{"compound": "intermetallic MgHf2Zr", "space_group": "P4mm, No. 99", "method": "PET-MAD-S 1.6 (machine-learned potential)", "minimum optical phonon frequency ω_min at the Γ point (imaginary modes negative) [cm⁻¹]": 88.78}
{"compound": "tin sulfide (SnS)", "space_group": "P3m1, No. 156", "system": "(0001)-plane biaxial strain: -0.75%", "experiment": "unstrained SnS (orthorhombic, Pnma): smallest direct gap = 1.3 eV (bulk)", "method": "B3LYP", "computed minimum direct band gap [eV]": 2.495}
{"compound": "NaSnH", "space_group": "P21/m", "method": "r²SCAN", "computed bandgap [eV]": 0.16}
{"compound": "Cu2AuAgSr2Si4", "space_group": "C222, No. 21", "method": "LDA", "DOS near E_F (about ±0.2 eV) [states/eV per atom]": 0.307}
{"compound": "rock-salt MgSe", "space_group": "Fm-3m", "experiment": "MgSe (zinc blende, F-43m): band gap = 4.05 eV (300 K)", "method": "GW (G0W0@PBE)", "computed bandgap [eV]": 2.96}
{"compound": "Cu2ZnSnS4", "space_group": "I-4", "method": "optB86b-vdW", "remark": "doubtful: the gap is so narrow that the bands may be crossed or inverted", "computed bandgap [eV]": 0.10}
{"compound": "scandium nitride (Sc2N)", "space_group": "P6_3mc, No. 186", "system": "+3.6% (11-20) biaxial strain, out-of-plane dimension fixed", "method": "PET-MAD-S 1.6 (machine-learned potential)", "remark": "without LO-TO splitting", "ω_max(Γ) [cm⁻¹]": 430}
{"compound": "τ-AlMn", "space_group": "P4/mmm, No. 123", "system": "uniaxially strained by +1% along [100]", "method": "HISS", "remark": "doubtful", "minimum optical phonon frequency ω_min at the Γ point (imaginary modes negative) [cm⁻¹]": 219.2}
{"compound": "w-BN", "space_group": "P6_3mc, No. 186", "system": "shear strain of +2.25% between the [1-100] and [11-20] directions", "method": "non-SCC DFTB (tight binding)", "minimum optical phonon frequency ω_min at the Γ point (imaginary modes negative) [cm⁻¹]": 461.3}
{"compound": "HfK2BaSe3S", "space_group": "P1, No. 1", "method": "r²SCAN", "remark": "doubtful", "electron band mass [m_0]": 1.03}
{"compound": "L10 RhV", "experiment": "volume = 13.58 Å³/atom (diffraction)", "method": "HISS+SOC", "volume [Å^3/atom]": 13.1}
{"compound": "Zr3SSeTe4", "space_group": "P3m1, No. 156", "method": "r²SCAN", "computed bandgap [eV]": 0.00}